Computed values

FeCoNi2 in P4/mmm, (001) in-plane biaxial strain of +2% by MACE-MPA-0 (machine-learned potential) → lowest zone-center optical phonon frequency (negative if imaginary) 173.2 cm^-1
B3Al3P2Sb4 in P3m1 by r2SCAN → V/N 20.0 Å^3/atom
wurtzite zinc selenide, -4.5% biaxial (10-10) strain at constant perpendicular cell length by r2SCAN+D4 (remark: without LO-TO splitting) → highest Γ-point phonon frequency 260 cm^-1; vs observed: unstrained ZnSe (zinc blende, F-43m): highest zone-centre phonon = 205 cm⁻¹ (powder, 300 K, Raman scattering)
Ba3Te in C2/m by PET-OMAD-S (machine-learned potential) → highest zone-center phonon frequency of the computed cell 113.8 cm^-1
BaPtZnGe2 in I-4m2 by r2SCAN → calculated density 8.384 g/cm³, average nearest-neighbor distance 2.738 Å, unit-cell parameter a 4.409 Å, c lattice constant 11.06 Å, mean bond length between the Zn site and its 4 nearest neighbours 2.561 Å
In3Ga2P4Sb in Cm, +0.75% shear strain between [100] and [010] by PBEsol (remark: without LO-TO splitting) → highest Γ-point phonon frequency 353 cm^-1
CrVO4-type indium phosphate by SevenNet-l3i5 (machine-learned potential) (remark: doubtful: it relaxed to a cell whose proportions differ from the given one's by over 8%) → V/N 13.8 Å^3/atom; vs observed: volume = 11.75 Å³/atom (diffraction)
W3VSe4Te4 in Pmm2 by HSE06 (remark: doubtful: it includes the strain energy of another functional's geometry) → ΔH_f -0.40 eV atom⁻¹
MgSn2HgTe4 in P2/m by vdW-DF3-opt1 (remark: doubtful: it includes the strain energy of another functional's geometry) → ΔH_f -0.36 eV atom⁻¹
PdNi2Ga in P4/mmm by PET-OMat-S (machine-learned potential) → V/N 12.7 Å^3/atom
Zn2ScAl3O8 in R-3m, in the Zn2ScGa3O8 lattice by DSH → theoretical smallest direct gap 6.491 eV
BaZrSiO5 in C2/c by PBEsol → m_e* 1.08 mₑ
CsRb2Ir3S6 in Cm by PET-MAD-S 1.6+D3(BJ) (machine-learned potential) (remark: without LO-TO splitting) → highest Γ-point phonon frequency 346 cm^-1
InTlBi2 in I-42d by HSEsol → V/N 38.1 Å^3/atom
PdPt3Sn4 in Pm by PBEsol → average DOS within approximately ±0.4 eV of the Fermi level 0.269 states/eV per atom, highest zone-center phonon frequency of the computed cell 194.6 cm^-1, formation energy referenced to the Pnma phases of PdSn and PtSn -7.645 meV/atom
In2PbBi2 in C2/m by PBEsol (remark: doubtful) → average DOS within approximately ±0.2 eV of the Fermi level 0.378 states/eV per atom
LaCuSb in P-6m2 by HSE06 → aggregate shear-wave velocity V_S 2.673 km/s, Debye characteristic temperature from elastic data 301.6 K
SnPbSi2O8 in Cmm2, on the lattice of SnGeSi2O8 by HSE06+BSE → index of refraction at 589 nm (excitons included) 1.979
Y2Ir2In in Immm, -3% biaxial strain in the (100) plane by PET-OMAD-S (machine-learned potential) → strain energy per atom 21.26 meV/atom, average in-plane stress (tensile positive) -5.718 GPa
Zr5Nb3Pd2 in Amm2 by LDA (remark: doubtful: it includes the strain energy of another functional's geometry) → formation energy referenced to the Fmmm phases of Nb4Pd and Zr4Pd 101.9 meV/atom
L12 TiRh3, +1.5% uniaxial deformation along [001] by r2SCAN → average DOS within approximately ±0.2 eV of the Fermi level 0.864 states/eV per atom, average v_F 4.266 10⁵ m/s, strain energy per atom 2.487 meV/atom, uniaxial stress (+ tensile, − compressive) 3.821 GPa
Mg2SiGePSb3 in P1 by PET-OMAD-S (machine-learned potential) → bulk modulus K 48 GPa
CdPb3S3Se in R3m by r2SCAN+rVV10 → V/N 32.1 Å^3/atom
NiAu3 in P4/mmm, (001) in-plane biaxial strain of -1.5% by HSE06 → average DOS within approximately ±0.2 eV of the Fermi level 0.331 states/eV per atom, average v_F 7.760 10⁵ m/s, strain energy per atom 1.658 meV/atom, average in-plane stress (tensile positive) -0.746 GPa
BaSrICl3 in R3m by SevenNet-l3i5 (machine-learned potential) (remark: doubtful: the cell and its end members may not have kept one structure) → formation energy referenced to the R-3m phases of BaSrCl4 and BaSrI4 7.873 meV/atom
VWPd2 in Cmmm by rMS-RPBEl → average DOS within approximately ±0.2 eV of the Fermi level 0.862 states/eV per atom, average v_F 3.588 10⁵ m/s
MgAl2SnAs4 in I-42m by PBEsol → Debye characteristic temperature from elastic data 300.2 K
YTiIr2 in P4/mmm by PBEsol → bulk resistivity at room temperature 32.4 uOhm cm
ordered ZnS0.6Te0.4 in C2, +1.5% uniaxial deformation along [010] by HSE06 → lowest zone-center optical phonon frequency (negative if imaginary) 75.14 cm^-1
SbAlO3 in R3m by r2SCAN → static ε_r 15.8
MgIr3 in Imm2, (001) in-plane biaxial strain of -0.75% by HSE06 → V/N 14.1 Å^3/atom
CaMgF4 in I4_1/a by HSE06 → theoretical smallest direct gap 9.371 eV